HSE06 run on rock-salt YbS finished: maximum phonon frequency at Γ with the non-analytical term correction = 266 cm^-1, longitudinal optical phonon frequency at the Γ point = 266 cm^-1; vs experimental value: zone-centre LO phonon 276 cm⁻¹ (77 K, IR)
PBE run on tremolite Ca₂Mg₅Si₈O₂₂(OH)₂ finished: ΔHf = -2.74 eV atom⁻¹; vs experimental value: formation enthalpy -12303 kJ/mol (tremolite, 298.15 K)
rVV10 run on delta3-MoN finished: local spin moment on Mo = 0.00 μ_B
BEEF-vdW run on chalcopyrite CuGaTe₂ finished: average volume per atom = 29.1 Å^3/atom
HSE06 run on Ag₇PbP₃S₁₂ in P2₁/c, monoclinic (remark: it relaxed far from the starting structure) finished: calculated bandgap energy = 2.83 eV; vs experimental value: Ag7PbP3S12 (monoclinic): band gap 2.09 eV
r²SCAN0 run on Li2SO4·H2O in P21, on the r2SCAN structure finished: calculated minimum direct energy gap = 8.81 eV
vdW-DF2 run on SrFe₂As₂ in I4/mmm, tetragonal finished: ΔHf = -0.50 eV atom⁻¹
PET-MAD, harmonic, on a structure that the potential relaxed and DFT didn't run on diamond cubic Si in Fd-3m finished: long-wavelength transverse optical (TO) phonon frequency = 510 cm^-1, longitudinal optical phonon frequency at the Γ point = 510 cm^-1; vs experimental value: zone-centre TO phonon 518 cm⁻¹ (300 K), zone-centre LO phonon 520.2 cm⁻¹ (TO and LO equal, Raman)
LDA run on monoclinic Bi₃FeMo₂O₁₂ (remark: in its own antiferromagnetic order) finished: net spin moment = 0.00 Bohr magnetons per atom
r²SCAN+D4 run on PbCu₂O₂ in C2/c, monoclinic finished: average volume per atom = 14.8 Å^3/atom; vs experimental value: volume 15.08 Å³/atom (diffraction)
B3LYP run on Heusler Ru₂HfSn finished: average volume per atom = 16.9 Å^3/atom
PBE+D3 run on CdO in Fm-3m finished: long-wavelength transverse optical (TO) phonon frequency = 249 cm^-1; vs experimental value: zone-centre TO phonon 270 cm⁻¹ (cubic)
PBE run on CdCl2-type CoCl2 in R-3m finished: net spin moment = 1.00 Bohr magnetons per atom
r²SCAN0 run on GdFe3(BO3)4 in R32 finished: polycrystalline shear modulus G = 64.8 GPa, E (polycrystalline average) = 175 GPa, isotropic Poisson's ratio = 0.350, second-order elastic constant C11 = 364 GPa, second-order elastic constant C12 = 203 GPa, second-order elastic constant C13 = 119 GPa
r²SCAN+D4 run on LiSrAl₃N₄ in P-1, triclinic finished: calculated bandgap energy = 3.46 eV; vs experimental value: optical gap 4.7 eV
r²SCAN+D3 run on zinc-blende AlAs in F-43m finished: long-wavelength transverse optical (TO) phonon frequency = 363 cm^-1; vs experimental value: zone-centre TO phonon 361.7 cm⁻¹ (cubic, 298 K, Raman scattering)
revTPSS run on Cr₂SiO₄ in Fddd, orthorhombic finished: local spin moment on Cr = 2.70 μ_B
AFQMC run on Sb₂O₅ in C2/c, monoclinic, on the r2SCAN structure finished: E_coh = 4.13 eV atom⁻¹; vs experimental value: cohesive energy 4.2 eV per atom
HSE06+D3 run on spinel CdSc₂S₄ finished: calculated minimum direct energy gap = 1.92 eV; vs experimental value: optical gap 2.3 eV (spinel, optical absorption)
optB86b-vdW run on alpha-Ce₃Al finished: local spin moment on Ce = 0.48 μ_B
PBEsol run on Co3O4 in Fd-3m finished: polycrystalline shear modulus G = 82.5 GPa, E (polycrystalline average) = 221 GPa, isotropic Poisson's ratio = 0.341, second-order elastic constant C11 = 333 GPa, second-order elastic constant C12 = 181 GPa, second-order elastic constant C13 = 181 GPa; vs experimental value: shear modulus 83.7 GPa (polycrystal, 295 K, resonant ultrasound spectroscopy), Young's modulus 219 GPa (polycrystal, 295 K, resonant ultrasound spectroscopy), Poisson's ratio 0.308 (polycrystal, 295 K, resonant ultrasound spectroscopy)
HSEsol run on CuMnO2 in C2/m finished: bulk elastic modulus = 136 GPa; vs experimental value: bulk modulus 116 GPa (monoclinic distorted delafossite, powder, synchrotron XRD in diamond anvil cell)
vdW-DF2 run on cubic CaTiO₃ finished: lattice parameter along the a axis = 3.928 Å; vs experimental value: a = 3.897 Å (cubic perovskite, high-temperature phase, above about 1400 C)
BEEF-vdW run on GdPt₂ in Fd-3m, cubic finished: lattice parameter along the a axis = 7.781 Å; vs experimental value: a = 7.577 Å (C15 Cu2Mg type)